VMn2Sn (space group Fm-3m); GGA-PBEsol; electronic density of states near the Fermi level (within about 0.2 eV): 0.627 states/eV per atom; Fermi velocity averaged over the Fermi surface: 2.305 10⁵ m/s; spin polarization near the Fermi level: -82.01 %; Voigt–Reuss–Hill shear modulus: 94.61 GPa; Hill Young's modulus E$_H$: 247.2 GPa; C11: 315.6 GPa
orthorhombic O2 Si1 (space group Ima2); GGA-PBE (remark: doubtful: it includes the strain energy of another functional's geometry); formation energy: -2.79 eV atom⁻¹ [observed: O2 Si1 (phase not stated): formation enthalpy -911 kJ/mol]
1T-SnSe$_2$ (space group P$\bar{3}$m1), [1$\bar{1}$00]–[0001] shear strain: +1.8%; DFT-LDA; lowest optical phonon frequency at Γ (imaginary shown as negative): 129.8 cm^-1
monoclinic Mn1 S2 Zn1 (space group Cm); PBEsol+U; CBM effective mass: 0.25 m0
monoclinic Mo3 S7 Se1 V1 (space group Cm), under 4 GPa pressure; PBE+D3(BJ) (remark: doubtful); electronic density of states near the Fermi level (within about 0.4 eV): 0.250 states/eV per atom
Sr2RuNbO6 (space group I4/m), +0.8% biaxial strain in the (001) plane; r²SCAN; volume: 12.7 Å³/atom
IrPdNi2Si4 (space group Pm); GGA-PBEsol; smallest first-neighbour distance of nickel: 2.271 angstrom; distance from nickel to the furthest atom in its first coordination sphere: 2.834 angstrom
NiSi2 (space group Fm-3m), +1% biaxial strain in the (110) plane; GGA-PBEsol; mass per unit volume: 4.822 g/cm3; mean nearest-neighbour distance: 2.335 angstrom; smallest first-neighbour distance of nickel: 2.335 angstrom; distance from nickel to the furthest atom in its first coordination sphere: 2.349 angstrom; perpendicular strain ε$_⊥$ along the (110) normal: -0.925 % [observed: unstrained NiSi2 (Fm-3m): density 4.828 g/cm³ (X-ray)]
tetragonal perovskite BaTiO$_3$, uniaxially strained by +1% along [100]; GGA-PBE; volume: 13.5 Å³/atom [observed: unstrained BaTiO3 (P4mm): volume 12.86 Å³/atom (diffraction)]
tetragonal Lu2 N4 O3 Si3 (space group P$\bar{4}$2$_1$m); r²SCAN; orientationally averaged effective hole mass (harmonic average): 1.527 m0; Voigt–Reuss–Hill shear modulus: 102.0 GPa; Hill Young's modulus E$_H$: 256.2 GPa; C11: 327.9 GPa; C12: 133.5 GPa
monoclinic Ga2 O8 Sc2 Si1 (space group C2/m); GGA-PBE; formation energy: -2.64 eV atom⁻¹
MoSe2, sheet; HSE; theoretical band-gap energy: 2.16 eV
rhombohedral BiFeO$_3$ (space group R3c), +2.4% (0001) biaxial strain, out-of-plane dimension fixed; GGA-PBEsol; magnetic moment per atom: 0.00 Bohr magnetons per atom [observed: BiFeO3 (perovskite): saturation moment per atom 0.01 μB (in a saturating field, 5 K, weak ferromagnetism of canted antiferromagnet, epitaxial film, SQUID magnetometry)]
L12 TiCo$_3$ (space group Pm$\bar{3}$m); GGA-PBE; volume: 11.7 Å³/atom [observed: volume 11.80 Å³/atom (diffraction)]
rhombohedral S2 Se4 Sn3 (space group R3), under 0.5 GPa pressure; PBE+D3(BJ); relative volume change: -1.637 %
rhombohedral S1 Te1 W1 (space group R3m), (0001)-plane biaxial strain: +1%; optB88-vdW (remark: without LO-TO splitting); highest-frequency Γ mode without LO–TO splitting: 376 cm^-1